First-principles data

- Fr4Br3I in Cmmm: r²SCAN+SOC atomic volume 54.5 Å³ per atom
- Al1 Co2 Fe8 Sn1 in I4/mmm, #139: HSE06 atomic volume 13.1 Å³ per atom
- Ni2 Si2 Y1 in I4/mmm, #139, -1% biaxial strain parallel to (110): PBEsol calculated electronic band gap 0.00 eV
- HfSiGe2O8 in Cmmm: PET-MAD-S 1.6 (machine-learned potential) atomic volume 9.7 Å³ per atom
- Cr1 Ni1 Se2 in P-31m, #162, keeping the TiCrSe₂ lattice: PBEsol+DMFT largest long-lived d-shell local moment in the paramagnetic state 3.605 μ_B, maximum instantaneous local moment of a d shell 3.792 μ_B
- Ag1 Mg2 Y1 in F-43m, #216: MS2 E_form -0.19 eV atom⁻¹
- Cu₂SnS₃ (dicopper tin trisulfide) in Imm2, #44: HSEsol atomic volume 19.6 Å³ per atom [experiment: Cu2SnS3 (Cc): volume = 20.06 Å³/atom (293 K, diffraction)]
- AlB4As5 in R3m: PET-OMat-S (machine-learned potential) atomic volume 15.6 Å³ per atom
- RbRhS2 in P-3m1: PET-OMAD-S (machine-learned potential) lowest optical-branch frequency at the BZ center (negative for an imaginary mode) 73.33 cm^-1
- Al6 N5 P1 in P31m, #157, +1.2% biaxial strain parallel to (0001): LAK atomic volume 12.0 Å³ per atom
- As2 B3 In1 Sb2 in Amm2, #38: MACE-MPA-0 (machine-learned potential) VRH shear modulus G 22.68 GPa, E_VRH 61.97 GPa, polycrystalline Poisson's ratio ν (Hill average) 0.366, empirical-model Hv 3.425 GPa, polycrystalline longitudinal elastic wave velocity vl 4.321 km s⁻¹, polycrystalline transverse sound velocity 1.985 km s⁻¹
- Mg2 Sr1 Y1 in Fm-3m, #225: HSE06 elastic stiffness constant C44 30.41 GPa, polycrystalline Poisson's ratio ν (Hill average) 0.244, polycrystalline longitudinal elastic wave velocity vl 4.374 km s⁻¹, polycrystalline transverse sound velocity 2.545 km s⁻¹, Debye temperature from elastic constants 265.0 K
- Cl6 Cs2 Ir1 Na1 in Fm-3m, #225, +0.8% [110] uniaxial strain: vdW-DF3-opt2 strain energy 0.176 meV atom⁻¹, uniaxial stress σ (positive in tension) 0.285 GPa
- In2 Ti3 V1 in P4/mmm, #123, at 10 gigapascals: PET-OMat-S (machine-learned potential) lowest optical-branch frequency at the BZ center (negative for an imaginary mode) 93.13 cm^-1
- TaNb2Pt3Al6 in Cmmm: PBEsol atomic volume 15.3 Å³ per atom
- As2 Cd1 K4 in R-3m, #166: PET-OMat-S (machine-learned potential) atomic volume 39.6 Å³ per atom [experiment: volume = 38.42 Å³/atom (diffraction)]
- ordered Hf₀.₇₅Ti₀.₂₅N in Cmmm, #65: r2SCAN density of states N(E) averaged over approximately EF ± 0.2 eV 0.367 states/eV per atom
- Mg4 P3 Rb1 in P4/mmm, #123: r2SCAN electron effective mass 0.39 m₀
- Cu1 La1 Pd1 Zn1 in R3m, #160, -3.6% biaxial strain parallel to (11-20): HSE06 lowest optical-branch frequency at the BZ center (negative for an imaginary mode) 80.04 cm^-1
- A15 wolfram: PBEsol incompressibility 321 GPa [experiment: W (bcc, Im-3m): bulk modulus = 311 GPa]
- palmierite-type strontium orthovanadate, -2.4% biaxial strain parallel to (0001): PBEsol (remark: without LO-TO splitting) highest-frequency Γ mode without LO–TO splitting 892 cm^-1
- YPd2Al in P63/mmc: LDA atomic volume 17.8 Å³ per atom
- Cl6 Cr1 Mg1 in R-3, #148: HSE06 magnetic moment per atom 0.25 μ_B/atom
- SrPt2Ag3 in P6/mmm: PBEsol E_form -0.27 eV atom⁻¹